Computed values

Formula & Symmetry & System & Method & Remark & Result & experimental value \\
\hline
WMoTe4 & - & sheet & HSE06@PBE & - & E$_{vac}$ − E$_{CBM}$ 3.19 eV & - \\
Hg$_{3}$S$_{2}$Se & #164 & - & PET-OMAD-S (machine-learned potential) & - & lowest optical phonon frequency at Γ (imaginary shown as negative) -92.16 cm^-1 & - \\
CaWO$_{4}$ & #88 & - & r2SCAN & without LO-TO splitting & highest phonon wavenumber at q = 0 (without LO–TO splitting) 925 cm^-1 & highest zone-centre phonon = 912 cm⁻¹ (scheelite, quoted from earlier observation) \\
SnZn$_{4}$SSe$_{4}$ & #12 & - & PET-OMat-S (machine-learned potential) & - & cell volume per atom 20.9 Å³ per atom & - \\